Computed values

We ran LDA on cotunnite (PbCl2) in Pnma (+2.25% biaxial strain in the (010) plane, other dimensions held) and found that its calculated smallest direct gap is 3.670 eV. Experiment gives unstrained PbCl2 (orthorhombic, Pnma) a band gap of 4.86 eV (5 K, from n=1 and n=2 excitons, assumed hydrogenic, exciton series).

When cinnabar-type HgTe is calculated with HSE06@PBE, the calculated smallest direct gap is 1.303 eV. In experiments on HgTe (F-43m), the band gap is 0 eV (a semimetal, at an unstated temperature).

We ran LDA on Ba3HfF10 in #47 (constrained to the Pb3HfF10 lattice) and found that its calculated smallest direct gap is 4.975 eV.

When Ge5Si7 in Cm (+1% biaxial strain in the (001) plane, other dimensions held) is calculated with GGA-PBEsol, the calculated smallest direct gap is 0.573 eV.

We ran LDA on TiO2(B) in C2/m and found that its calculated smallest direct gap is 2.991 eV. When TiO2 (anatase, I41/amd) is measured, the smallest direct gap is 3.5 eV.

When MoSTe in #160 ([1-100] axis strained uniaxially by +2%) is calculated with r2SCAN+D3(BJ), the calculated smallest direct gap is 1.416 eV.

We ran HSE06@PBE on Zn3HgS2Se2 in Cm and found that its calculated smallest direct gap is 1.622 eV.

We ran r²SCAN on YScN2 in #123 and found that its calculated smallest direct gap is 0.393 eV.

When insoluble anhydrite (CaSO4) ((010) plane strained biaxially by -3%) is calculated with HSE06@PBE, the calculated smallest direct gap is 8.801 eV.

When GaB3N2P2 in #25 is calculated with r²SCAN, the calculated smallest direct gap is 1.648 eV.

We ran HSE06@PBE on InBAlN3 in #4 ([010] axis strained uniaxially by -2.4%) and found that its calculated smallest direct gap is 3.761 eV.

We ran PBE0@PBE on 6H-SiC in #186 (P63mc configuration 2 prior to optimization) and found that its calculated smallest direct gap is 4.827 eV. In experiments on SiC (3C, F-43m), the smallest direct gap is 6.0 eV (298 K).

We ran HSE06@PBE on Pb2ZrSnO6 in #8 ((001) plane strained biaxially by +2.4%) and found that its calculated smallest direct gap is 3.664 eV.

When ordered Zn0.25Cd0.75S in #8 (uniaxial ε_[001] = +3%, ε⊥ = 0) is calculated with PBE+D3(BJ), the calculated smallest direct gap is 1.329 eV.

We ran WC on CsCl-type CsBr in Pm-3m and found that its calculated smallest direct gap is 4.442 eV. Experiment gives it a band gap of 7.3 eV.

We ran HSE on ordered WSe0.5Te1.5 in #156 and found that its calculated smallest direct gap is 1.352 eV.

We ran LAK on GeO2 in #119 and found that its calculated smallest direct gap is 4.014 eV. As measured, GeO2 (rutile, P42/mnm) has a band gap of 4.68 eV.

We ran GLLB-SC on a two-dimensional structure of InGaSSe (biaxial strain ε∥ = -0.5%) and found that its calculated smallest direct gap is 3.136 eV.

We ran PBE0@PBE on B5Sb3As2 in #44 and found that its calculated smallest direct gap is 1.982 eV.

We ran GGA-PBE on 4H diamond (C) and found that its calculated smallest direct gap is 5.290 eV. In the lab, C (diamond, Fd-3m) shows a smallest direct gap of 7.35 eV.

We ran GGA-PBEsol on YScGa2N4 in #166 and found that its calculated smallest direct gap is 1.809 eV.

We ran HSE06@PBE on alpha-MgSO4 (+3.6% [010]/[100] shear strain) and found that its calculated smallest direct gap is 7.518 eV.

When O1-NiO2 in #164 ((0001) plane strained biaxially by -0.75%) is calculated with PBE+D3(BJ), the calculated smallest direct gap is 1.054 eV.

We ran HSE06@PBE on AgLaO2 in R-3m and found that its calculated smallest direct gap is 4.182 eV.

When AlBN2 in #156 is calculated with r2SCANh, the calculated smallest direct gap is 6.236 eV.

When GeSc2Sb2Te7 in P3m1 is calculated with HSE, the calculated smallest direct gap is 0.770 eV.

When ZrRuN2 in #166 is calculated with GGA-PBEsol, the calculated smallest direct gap is 0.652 eV.

We ran HSE06@PBE on Hf2Sn2SeS7 in #1 ((001) plane strained biaxially by +0.5%) (remark: doubtful: the step to a band edge, which was taken from another method's bands, may not hold here) and found that its calculated smallest direct gap is 0.644 eV.

When AgCuS in #63 is calculated with revTPSS, the calculated smallest direct gap is 0.309 eV. In experiments on AgCuS (room-temperature orthorhombic (beta), Cmc21), the band gap is 1.25 eV (powder, 300 K, diffuse reflectance).

When In2O3 in #61 ((001) plane strained biaxially by +1.5%) is calculated with GGA-PBE, the calculated smallest direct gap is 0.733 eV. Experiment gives unstrained In2O3 (Ia-3) a band gap of 2.7 eV.

We ran PBE0@PBE on GeSi2N4 in #74 and found that its calculated smallest direct gap is 3.861 eV.

When InGa3Al2As6 in #156 is calculated with r2SCAN+rVV10, the calculated smallest direct gap is 0.724 eV.